Computed values

| Compound | Space group | Case | Theory | Remark | Result | experiment |
|---|---|---|---|---|---|---|
| trigonal Ce2ZrSe6 | P-3m1 | - | DFT-LDA | without LO-TO splitting | highest zone-center phonon 212 cm⁻¹ | - |
| monoclinic SnGeSb2TeSe4 | Cm | - | HSE06@PBE | doubtful: the step to a band edge, which was taken from another method's bands, may not hold here | calculated smallest direct gap 0.356 eV | - |
| cubic Ag | Fm-3m | - | DFT-LDA | - | volume 16.3 Å³ per atom | volume = 17.06 Å³/atom (diffraction) |
| α-Sn | Fd-3m | +1.6% uniaxial strain along [001] | GFN1-xTB (tight binding) | - | volume 34.5 Å³ per atom | unstrained Sn (Fd-3m): volume = 34.19 Å³/atom (diffraction) |